{"formula": "1T-niobium diselenide", "xc": "HSE06+D3(BJ)", "calculated energy gap [eV]": 0.00, "lab value": "NbSe2 (P63/mmc): band gap = 0 eV (a metal, no gap)"}
{"formula": "orthorhombic Ce3CaSe2S2", "sg": "Cmmm", "case": "1 + 1 superlattice", "xc": "PET-OMat-S (machine-learned potential)", "bulk modulus [GPa]": 61}
{"formula": "orthorhombic Sc3PS2", "sg": "Immm", "xc": "PET-OMat-S (machine-learned potential)", "bulk modulus [GPa]": 95}
{"formula": "FeRuAl2", "sg": "P4/mmm", "xc": "PBEsol+DMFT", "max. long-lived d moment (PM state) [μB]": 1.011, "largest instantaneous d-shell moment m_inst [μB]": 1.896, "quasiparticle mass enhancement": 2.018}
{"formula": "tetragonal ordered Cr2As0.5P0.5", "sg": "P4/mmm", "case": "1 + 1 superlattice", "xc": "DFT-HSE06", "remark": "not the ground state; doubtful: it includes the strain energy of another functional's geometry", "ΔEf [eV/atom]": 0.14}
{"formula": "monoclinic ordered In0.5Ga0.25Al0.25Sb0.5As0.5", "sg": "Cm", "case": "4 + 4 superlattice", "xc": "DFT-r2SCAN", "calculated energy gap [eV]": 0.17}
{"formula": "tetragonal ordered Si0.5Ge0.5S2", "sg": "I-4", "case": "1 + 1 superlattice", "xc": "DFT-r2SCAN", "Debye temperature ΘD from the average sound velocity [K]": 304.6}
{"formula": "trigonal ordered Ga0.5Al0.5Se0.5S0.5", "sg": "P3m1", "xc": "SevenNet-0+D3(BJ) (machine-learned potential)", "C44 [GPa]": 5.83, "Poisson's ratio (Voigt–Reuss–Hill average)": 0.265}
{"formula": "hexagonal CrAs2 (chromium diarsenide)", "sg": "P6_3/mmc", "xc": "DFT (LDA)", "calculated energy gap [eV]": 0.00}
{"formula": "orthorhombic ordered Sn0.5Ge0.5S2", "sg": "P222_1", "case": "2 + 2 superlattice", "xc": "DFT-HSE06", "hole eff. mass (directional harmonic avg.) [m_0]": 0.719}
{"formula": "monoclinic U2SbAsSe2", "sg": "P2_1/m", "case": "2 + 2 superlattice", "xc": "SevenNet-0 (machine-learned potential)", "G_VRH [GPa]": 29.74, "Hill-averaged Young's modulus [GPa]": 78.45, "Poisson's ratio (Voigt–Reuss–Hill average)": 0.319, "vL (polycrystal) [km s⁻¹]": 3.373, "transverse acoustic velocity vT in polycrystalline form [km s⁻¹]": 1.739, "Debye temperature ΘD from the average sound velocity [K]": 202.7}
{"formula": "tetragonal Ni2PdMoGe2", "sg": "P4mm", "xc": "PBEsol+DMFT", "calculated energy gap [eV]": 0.00}
{"formula": "Zr2Ti2Ag", "sg": "Cmme", "case": "2 + 2 superlattice", "xc": "DFT-PBEsol", "atomic volume [Å^3/atom]": 18.8}
{"formula": "orthorhombic NiAu2Li2", "sg": "Pmmn", "case": "2 + 2 superlattice", "xc": "DFT-r2SCAN", "remark": "doubtful", "maximum local spin moment [μB]": 0.527}
{"formula": "rhombohedral AuPd2W", "sg": "R-3m", "xc": "DFT-r2SCAN", "ΔEf [eV/atom]": 0.00}
{"formula": "tetragonal RhZr2", "sg": "I4/mmm", "xc": "WC", "calculated energy gap [eV]": 0.00, "lab value": "RhZr2 (CuAl2 type): band gap = 0 eV (a metal, no gap)"}
{"formula": "BaSrCuO3", "sg": "Pmmm", "case": "1 + 1 superlattice", "xc": "DFT-PBEsol", "atomic volume [Å^3/atom]": 15.5}
{"formula": "orthorhombic Co2Mo2WTaTi2", "sg": "Pmm2", "case": "1 + 1 superlattice", "xc": "EAM (force field)", "remark": "doubtful: it relaxed to a cell whose proportions differ from the given one's by over 8%", "G_VRH [GPa]": 65.50, "Hill-averaged Young's modulus [GPa]": 174.5, "Poisson's ratio (Voigt–Reuss–Hill average)": 0.332, "vL (polycrystal) [km s⁻¹]": 5.026, "transverse acoustic velocity vT in polycrystalline form [km s⁻¹]": 2.519, "Debye temperature ΘD from the average sound velocity [K]": 337.4}
{"formula": "orthorhombic NiGe", "sg": "Pnma", "xc": "DFT-PBEsol", "reflectance at 589 nm [%]": 57.19, "real refractive index (589 nm)": 3.116, "optical constant k at λ = 589 nm": 3.489, "real refractive index (193 nm)": 1.146, "optical constant k at λ = 193 nm": 2.468}
{"formula": "MnCu4ZnGa2", "sg": "P4/mmm", "xc": "AM05", "N(E) within ~0.4 eV of EF [states/eV per atom]": 0.367, "spin polarization P close to the Fermi level [%]": -12.20, "maximum local spin moment [μB]": 3.146}
{"formula": "monoclinic CrNbB3", "sg": "C2/m", "case": "2 + 2 superlattice", "xc": "optPBE-vdW", "N(E) within ~0.4 eV of EF [states/eV per atom]": 0.472, "spin polarization P close to the Fermi level [%]": 1.98, "maximum local spin moment [μB]": 1.122}
{"formula": "Pd2Te", "sg": "P63/mmc", "xc": "DFT-HSE06", "N(E) within ~0.4 eV of EF [states/eV per atom]": 0.451}
{"formula": "orthorhombic RhCoTiSi", "sg": "Cmme", "case": "1 + 1 superlattice", "xc": "vdW-DF-cx", "net magnetic moment μ [μB per atom]": 0.03}
{"formula": "tetragonal VLaN2", "sg": "P4/mmm", "xc": "RPA@r2SCAN", "ΔEf [eV/atom]": -1.17}
{"formula": "BaSrIn2Sn2H2", "sg": "Pm", "case": "1 + 1 superlattice", "xc": "TASK", "remark": "doubtful", "electron effective mass [m_0]": 0.06}
{"formula": "orthorhombic Y2La2GePTe2", "sg": "Cmm2", "case": "2 + 2 superlattice", "xc": "DFT-r2SCAN", "ΔEf [eV/atom]": -1.54}
{"formula": "ZrIr2Si", "sg": "Cmcm", "xc": "DFT-r2SCAN", "atomic volume [Å^3/atom]": 15.6}
{"formula": "Co2PtNi3", "sg": "Amm2", "xc": "DFT (LDA)", "remark": "doubtful: it includes the strain energy of another functional's geometry", "ΔEf [eV/atom]": 0.02}
{"formula": "AlSe", "sg": "Fm-3m", "xc": "DFT-r2SCAN", "N(E) within ~0.4 eV of EF [states/eV per atom]": 0.389}
{"formula": "L21 GaCo2Nb", "xc": "PBEsol+DMFT", "max. long-lived d moment (PM state) [μB]": 0.540, "largest instantaneous d-shell moment m_inst [μB]": 1.694, "quasiparticle mass enhancement": 1.976}
{"formula": "tetragonal MgCaGeSiN4", "sg": "I-4", "case": "1 + 1 superlattice", "xc": "RPA@r2SCAN", "ΔEf [eV/atom]": -0.97}
{"formula": "tetragonal Pd3Co", "sg": "I4/mmm", "xc": "DFT-PBEsol", "N(E) within ~0.4 eV of EF [states/eV per atom]": 1.290, "spin polarization P close to the Fermi level [%]": -51.49, "maximum local spin moment [μB]": 2.094, "lab value": "Pd3Co (phase not stated): ordered moment = 2 μB (for Co, neutron diffraction)"}